Simulation summary

compound & space group & system & observed & functional & remark & result \\
\hline
tetragonal FeCd$_{2}$Ag & P4/mmm, no. 123 & - & - & HSE12s & doubtful & lowest optical phonon at the zone centre (negative if imaginary) 70.88 cm⁻¹ \\
trigonal Cs$_{2}$HfF$_{6}$ & P$\bar{3}$m1, no. 164 & - & volume 19.65 Å³/atom (diffraction) & HSE06 hybrid DFT & - & volume 20.5 Å³/atom \\
trigonal MgCd$_{2}$Te$_{3}$ & P3m1, no. 156 & - & - & DFT (PBEsol) & doubtful & mean electronic relative permittivity 7.623; long-wavelength refractive index (mean over directions) 2.761 \\
HfTi2S6 & P-31m & -1.5% biaxial strain in the (0001) plane & - & TPSS & - & theoretical smallest direct gap 0.827 eV \\
rhombohedral In$_{2}$S$_{3}$ & R$\bar{3}$c, no. 167 & shear strain of +4.5% between the [0001] and [1$\bar{1}$00] directions & unstrained In2S3 (tetragonal defect spinel, I41/amd): highest zone-centre phonon 367 cm⁻¹ (Raman scattering) & r2SCAN meta-GGA & without LO-TO splitting & highest zone-center phonon 353 cm-1 \\
Zr2InN & P63/mmc & +0.75% biaxial strain in the (0001) plane & - & r2SCAN+SOC & - & volume 17.6 Å³/atom \\
monoclinic SrZn$_{2}$PbTeSe$_{3}$ & Pm, no. 6 & - & - & vdW-DF3-opt1 & - & electron effective mass 0.24 m_e \\
monoclinic N & C2/c, no. 15 & uniaxial strain ∥ [001]: +1% & - & rev-vdW-DF2 & - & energy relative to the unstrained cell -0.066 meV/atom; uniaxial stress, positive in tension 0.049 GPa \\
tetragonal Ni$_{2}$B & I4/mcm, no. 140 & uniaxial strain ∥ [001]: +2.4% & - & PET-OMAD-S (machine-learned potential) & - & lowest optical phonon at the zone centre (negative if imaginary) 126.9 cm⁻¹ \\
monoclinic ordered Mg0.2Hg0.8S0.2Se0.2Te0.6 & #8 & - & - & r2SCAN meta-GGA & - & formation energy -0.43 eV/atom \\
PdAuCuSn2 & P3m1 & - & - & BLYP & - & formation energy -0.12 eV/atom \\
rhombohedral ordered Zr$_{0.75}$Ti$_{0.25}$S$_{2}$ & R$\bar{3}$m, no. 166 & - & - & vdW-DF2 & - & energy of mixing from TiS2 and ZrS2 in the Fd-3m structure 8.923 meV/atom \\
hexagonal SrPd$_{2}$Al$_{3}$ & P6/mmm, no. 191 & using the SrCu$_{2}$Al$_{3}$ cell parameters & - & HSE06 hybrid DFT & - & density of states within about 0.2 eV of the Fermi level 0.487 states/eV per atom \\
monoclinic InAlTe$_{3}$ & P2$_{1}$/m, no. 11 & - & - & r2SCAN+D3(BJ) & without LO-TO splitting & highest zone-center phonon 398 cm-1 \\
monoclinic K$_{2}$CaSn$_{2}$S$_{4}$ & C2/m, no. 12 & +3.6% (100) biaxial strain, out-of-plane dimension fixed & - & DFT (PBEsol) & doubtful & static dielectric constant 13.9 \\
tetragonal Y$_{2}$ScZn & P4mm, no. 99 & - & - & PET-OMat-S (machine-learned potential) & - & formation energy -0.16 eV/atom \\
tetragonal NaLiHgSiSe$_{4}$ & I$\bar{4}$, no. 82 & - & - & r2SCAN+D3(BJ)-ATM & - & hole mass (harmonic mean over directions) 1.212 m_e; highest zone-centre vibration of the computed cell 435.3 cm⁻¹; energy of mixing from Li2HgSiSe4 and Na2HgSiSe4 in the I-42m structure 11.34 meV/atom \\
InGa3AlAs2Sb3 & Cm & at 4.5 GPa & - & DFT (PBEsol) & - & theoretical band gap 0.42 eV \\
cubic ZnHfPtPd & F$\bar{4}$3m, no. 216 & - & - & PBEsol+DMFT & - & largest lasting moment of a d shell in the paramagnet 0.000 μB; largest instantaneous moment of a d shell 0.736 μB; mass enhancement of the quasiparticles 1.006 \\
AgCuZnSiS4 & I-4 & - & - & r2SCAN meta-GGA & without LO-TO splitting & highest zone-center phonon 497 cm-1 \\
hexagonal Sc$_{3}$CuIn$_{2}$Al$_{3}$ & P$\bar{6}$2m, no. 189 & - & - & PET-OMAD-S (machine-learned potential) & - & bulk modulus 82 GPa \\
rhombohedral Pt$_{3}$C & R$\bar{3}$c, no. 167 & - & - & MS-B86bl & - & density of states within about 0.4 eV of the Fermi level 0.471 states/eV per atom \\
rhombohedral ScGa$_{2}$Al$_{2}$N$_{5}$ & R3m, no. 160 & +1% (0001) biaxial strain, out-of-plane dimension fixed & - & DFT (PBEsol) & - & energy relative to the unstrained cell 3.128 meV/atom; mean in-plane stress, positive in tension 4.243 GPa \\
orthorhombic Sc$_{4}$AsSe$_{3}$ & Cmmm, no. 65 & +2% (001) biaxial strain & - & r2SCAN+rVV10 & - & volume 20.8 Å³/atom \\
Zr3SSeTe4 & P3m1 & +1% biaxial strain in the (0001) plane & - & r2SCAN+rVV10 & - & density of states within about 0.2 eV of the Fermi level 0.134 states/eV per atom; energy relative to the unstrained cell 1.468 meV/atom; mean in-plane stress, positive in tension 0.941 GPa \\
monoclinic Mg$_{5}$ZnS$_{2}$Te$_{4}$ & Cm, no. 8 & - & - & DFT (PBEsol) & - & static dielectric constant 8.5 \\
triclinic Sc$_{4}$Al$_{3}$InO$_{12}$ & P$\bar{1}$, no. 2 & - & - & HSE06 hybrid DFT & doubtful: the cell and its end members may not have kept one structure & energy of mixing from ScAlO3 and ScInO3 in the Pnma structure 30.14 meV/atom \\
NbSe & P63/mmc & - & - & rMS-RPBEl & - & density of states within about 0.2 eV of the Fermi level 0.732 states/eV per atom; mean Fermi velocity 5.080 10⁵ m/s \\
orthorhombic Fr$_{2}$TlIn$_{3}$Cl$_{6}$ & Amm2, no. 38 & - & - & r2SCAN meta-GGA & doubtful: the cells may differ in a second way, such as a distortion that only some of them made, so their differences needn't come from the stated change & density 4.450 g/cm³; mean distance to the nearest neighbour 3.006 Å; lattice constant a 6.474 Å; lattice constant b 6.690 Å; lattice constant c 20.81 Å; mean distance from Tl to its 6 nearest neighbours 3.248 Å \\
rhombohedral InGa$_{3}$AsSb$_{3}$ & R3m, no. 160 & - & - & r2SCAN+SOC & - & formation energy -0.24 eV/atom \\
Pb6S2TeSe3 & Amm2 & - & - & PET-MAD-S 1.6 (machine-learned potential) & - & highest zone-centre vibration of the computed cell 176.9 cm⁻¹ \\
rhombohedral ordered ScSi$_{1.5}$Ge$_{0.5}$ & R$\bar{3}$m, no. 166 & using the Sc$_{2}$Al$_{3}$Ge cell parameters & - & AM05 & doubtful & density of states within about 0.2 eV of the Fermi level 0.910 states/eV per atom \\